DFT results

1. Pb4SnTe5 (R-3m): r2SCAN cell volume per atom 34.4 Å³ per atom
2. Zr4CB3 (P2/m): MACE-MPA-0 (machine-learned potential) bulk modulus 154 GPa
3. Ba3Ga4O9 (R-3m): PBEsol average electron effective mass 0.23 m_0
4. Tl2CdF4 (I4/mmm), on the lattice of Tl2ZnF4: r2SCAN min. optical phonon freq. at Γ (imag. as negative) -95.94 cm-1, average electronic part of the relative permittivity 3.518, directionally averaged long-wavelength refractive index 1.876, Δn (n_e − n_o) 0.003
5. ScSi2 (scandium disilicide) (P6/mmm): LDA min. optical phonon freq. at Γ (imag. as negative) 135.4 cm-1
6. Cd6ZnS7 (R3m): GW (G0W0@r2SCAN) calculated E_g 2.19 eV
7. Ga3NAs2 (P3m1): r2SCAN calculated density 5.503 g/cm^3, mean NN distance 2.210 angstrom, cell parameter a 3.760 angstrom, c 18.39 angstrom, avg. 1NN shell distance (Ga site) 2.297 angstrom
8. In2Al (C2/m): SOGGA11 cell volume per atom 24.9 Å³ per atom
9. InAg2Sb (R-3m): r2SCAN+rVV10 D(E) averaged from about 0.2 eV below to about 0.2 eV above E_F 0.344 states/eV per atom, avg. Fermi velocity v_F 8.845 10⁵ m/s
10. ZrCu2Zn (Fm-3m): PBEsol cell parameter a 6.128 angstrom, calculated density 8.187 g/cm^3, mean NN distance 2.654 angstrom [experiment: a = 6.18 Å (diffraction)]
11. antiperovskite Li3TeH: AFQMC cohesive energy 2.844 eV/atom
12. Cs6H4IBr (C2/m): PBEsol transverse elastic wave velocity in the polycrystal 1.262 km/s, elastic Debye temperature θ_D 124.8 K
13. HgMnPd (P4/nmm): PBEsol (remark: not the ground state) min. optical phonon freq. at Γ (imag. as negative) 30.54 cm-1
14. Cu2AgZn (Pm): LDA (remark: doubtful: it includes the strain energy of another functional's geometry) formation enthalpy 0.00 eV/atom
15. In4Br3Cl (Cm): PBEsol average distance from Cl to its 5 nearest neighbors 3.126 angstrom, average distance from Br to its 5 nearest neighbors 3.156 angstrom
16. SrGeN2 (I-42d): PBEsol elastic stiffness coefficient c13 83.58 GPa, elastic stiffness coefficient c33 114.0 GPa, elastic stiffness coefficient c44 73.88 GPa, Poisson's ratio (Voigt–Reuss–Hill average) 0.285, longitudinal wave velocity of the polycrystalline aggregate 5.942 km/s, transverse elastic wave velocity in the polycrystal 3.258 km/s